Simulation summary

ordered Mg$_{0.5}$Zn$_{0.5}$O in P3m1
functional: PBEsol
volume: 11.8 A^3/atom

Pt2GeSi in Pm, at 2 GPa
functional: PBEsol
theoretical band-gap energy: 0.00 eV

Re2Se3S, sheet, +1.5% biaxial strain in its plane
functional: PBEsol
remark: doubtful
average electron effective mass: 1.04 m0

low-temperature 2H-barium manganite
functional: PBEsol
maximum site-projected spin moment: 2.701 μB
experimental value: ordered moment 1.31 μB (for Mn, at 1.7 K, by neutron diffraction, on a powder)

beta-quartz silicon dioxide, +1.5% biaxial strain in the (0001) plane, other dimensions held
functional: Tersoff (force field)
E$_{strained}$ − E$_{unstrained}$: 4.594 meV per atom
mean in-plane normal stress in the tension-positive convention: 3.361 GPa

Sn$_2$Ge$_3$SiN$_8$ in Cm, +0.5% biaxial strain in the (001) plane
functional: PBEsol
volume: 10.8 A^3/atom

NbNO in I4$_1$md
functional: PBEsol
volume: 13.0 A^3/atom
experimental value: NbNO (P21/c): volume 10.65 Å³/atom (diffraction)

InFeO$_3$ (indium iron oxide) in P6$_3$/mmc, -1% biaxial strain in the (0001) plane
functional: PET-OMat-S (machine-learned potential)
E$_{strained}$ − E$_{unstrained}$: 2.573 meV per atom
mean in-plane normal stress in the tension-positive convention: -3.414 GPa